Simulation summary

orthorhombic NiIrFeV (space group Pmmm, orthorhombic), under biaxial strain of +1% in the (001) plane, other dimensions fixed | HLE17 (remark: doubtful) | net moment: 0.3 μB per atom
Bi2InS4I (space group C2/m), -1.5% biaxial strain in the (001) plane | TASK | calculated band gap: 2.1 eV
triclinic C4H10N4O2 (space group P-1, triclinic), at 1 GPa | rVV10 | volume: 8 Å³ per atom [experiment: C4H10N4O2 (P-1) at ambient pressure: volume = 8.77 Å³/atom (295 K, diffraction)]
TaW6Co (space group P4/mmm), on the lattice of TaW6Mo | rev-vdW-DF2 | density of states within about 0.2 eV of the Fermi level: 0.741 states/eV per atom | spin polarisation near the Fermi level: -17.35 % | largest spin moment on one atom: 1.273 μB
monoclinic Ag2Mn2AsS6 (space group C2/m, monoclinic), 56% unlike-species pairs, C2/m ordering | GGA-PBEsol | energy of formation: -0.3 eV per atom
orthorhombic AlCuAu2Te4 (space group Aem2, orthorhombic), at 1.5 GPa | LDA | calculated band gap: 0.0 eV
Sc4ZrAu (space group P4/mmm) | PET-OMat-S (machine-learned potential) (remark: without LO-TO splitting) | top optical phonon: 205 cm⁻¹
carbon dioxide-III | OFR2 | calculated band gap: 6.5 eV